Computed values

Formula & Symmetry & Case & Theory & Remark & Result & experiment \\
\hline
Li2PtGa & F-43m & +3% biaxial strain in the (110) plane & SevenNet-l3i5 (machine-learned potential) & - & energy relative to the unstrained cell 9.823 meV/atom; mean in-plane stress, positive in tension 3.488 GPa & - \\
BiSbAs$_{2}$O$_{8}$ & Pm, No. 6 & uniaxially strained by +2% along [001] & rVV10 & - & longest distance from O to its first shell of neighbours 1.753 Å; mean transverse strain -0.444 % & - \\
vacancy-ordered double perovskite Cs$_{2}$TeCl$_{6}$ & Fm$\bar{3}$m, No. 225 & uniaxial strain ∥ [110]: -1.5%, transverse dimensions constant & PBEsol & doubtful & mean electron mass 0.60 electron masses & - \\
HfZrN2 & Pmmn & - & r2SCAN & - & density of states within about 0.2 eV of the Fermi level 0.258 states/eV per atom & - \\
SrZn$_{2}$PAs & P3m1, No. 156 & - & MACE-MPA-0 (machine-learned potential) & - & elastic constant C44 26.13 GPa; Poisson's ratio (Hill average) 0.282; longitudinal speed of sound in a polycrystal 4.628 km/s; transverse speed of sound in a polycrystal 2.548 km/s; elastic Debye temperature 301.8 K & - \\
rutile WO$_{2}$ & - & - & PET-OMAD-S (machine-learned potential) & - & volume 11.0 Å³ per atom & WO2 (P21/c): volume 11.09 Å³/atom (diffraction) \\
In$_{2}$ScAlO$_{6}$ & P4/mmm, No. 123 & with the lattice vectors of La$_{2}$ScAlO$_{6}$ & r2SCAN & - & density of states within about 0.2 eV of the Fermi level 0.289 states/eV per atom & - \\
Al$_{4}$HfZrC$_{5}$ & R3m, No. 160 & - & r2SCAN & - & lattice constant a 3.328 Å; lattice constant c 40.89 Å; density 5.561 g/cm³; mean distance to the nearest neighbour 2.082 Å; shortest distance from C to its first shell of neighbours 1.933 Å; longest distance from C to its first shell of neighbours 2.377 Å & - \\